Simulation summary

- ZnCdSb₂O₇ (Imma): MACE-MPA-0 (machine-learned potential) atomic volume 12 A^3/atom
- CdI2, sheet: LDA direction-averaged hole mass m_h (harmonic mean) 0.650 m₀
- ordered In₀.₂₅Ga₀.₇₅Se (P3m1): PET-MAD-S 1.6+D3(BJ) (machine-learned potential) formation energy -0.7 eV atom⁻¹
- V2Fe21P6 (Fm-3m): PBE largest on-site spin moment 2.950 μB
- Ti₃VO₈ (Cm), +1% (001) biaxial strain: MACE-MPA-0 (machine-learned potential) atomic volume 12 A^3/atom
- baddeleyite TiO₂: PBE calculated band-gap energy 2.3 eV [measured: TiO2 (phase not stated): band gap = 3.2 eV (bulk)]
- SbGaN₂ (R3m): HSE06@PBE calculated band-gap energy 0.8 eV
- zinc-blende InP, [110], [001] shear strain component = +2.4%: PBE average nearest-neighbour interatomic distance 2.570 angstrom, shortest center-to-vertex distance in the P coordination polyhedron 2.570 angstrom, d_max from P to its first coordination shell 2.591 angstrom
- C54 TiSi2 (Fddd), +2.25% biaxial strain in the (001) plane: PET-OMAD-S (machine-learned potential) atomic volume 14 A^3/atom [measured: unstrained TiSi2 (Fddd): volume = 14.14 Å³/atom (diffraction)]
- SrZn₂Ge₂ (I4/mmm), +1% strain applied along the [100] axis: SevenNet-l3i5 (machine-learned potential) strain energy E_s 0.304 meV per atom, axial stress under uniaxial loading (tensile positive) 0.459 GPa
- GeSi7 (Pm), +2.4% uniaxial strain along [001]: B3PW91 calculated band-gap energy 1.2 eV
- BaSc₂HfO₆ (P4/mmm): HSE06 calculated band-gap energy 2.9 eV